Computed values

MgSiF6 in P21/c by GW (G0W0@r²SCAN) → calculated E_g 13.69 eV
Li2Ca(CO3)2 in R-3 by HSE06 → calculated E_g 6.51 eV
tetragonal barium sulfate (BaSO₄) in I4₁/amd, No. 141 by DD-r²SCANH with spin-orbit coupling → calculated E_g 9.83 eV
rhombohedral Mn₃Rh₄Bi intermetallic in R3̄m, No. 166 by PBE → calculated E_g 0.00 eV
tetragonal CsTlHfO₃ (cesium thallium hafnium oxide) in I4mm, No. 107 by r2SCAN → calculated E_g 2.96 eV
RuIrF6 in R-3 by r²SCAN+rVV10 → calculated E_g 0.68 eV
monoclinic KBiF₄ (potassium bismuth fluoride) in P2₁, No. 4 by r2SCAN → calculated E_g 5.41 eV
BaS in P63/mmc by HSEsol → calculated E_g 3.05 eV; vs observed: BaS (Fm-3m): band gap = 3.88 eV
rhombohedral Y₂MoBe₄S (yttrium molybdenum beryllium sulfide) in R3̄m, No. 166 by r2SCAN → calculated E_g 0.00 eV
tetragonal AsBe₂CuS in P4/nmm, No. 129 by HSE06 → calculated E_g 2.12 eV
monoclinic Al₂CrSe₄ (aluminum chromium selenide) in C2/m, No. 12 by HSE06 → calculated E_g 1.05 eV
hexagonal Ra₃BaO₄ (radium barium oxide) in P6̄m2, No. 187 by HSE06 → calculated E_g 3.60 eV
orthorhombic CuI₂O₂Ta in Cmcm, No. 63 by HSE06 → calculated E_g 0.70 eV
rhombohedral calcium hexafluoroplatinate (CaPtF₆) in R3̄, No. 148 by HSE06 → calculated E_g 4.97 eV
trigonal Bi₂Th₅S₁₃ (bismuth thorium sulfide) in P3̄m1, No. 164 by r²SCAN+rVV10 → calculated E_g 0.94 eV
rhombohedral CBBF (CsBe₂(BO₃)F₂) in R32, No. 155 by HSE06 → calculated E_g 7.82 eV; vs observed: optical gap = 8.23 eV (UV absorption edge)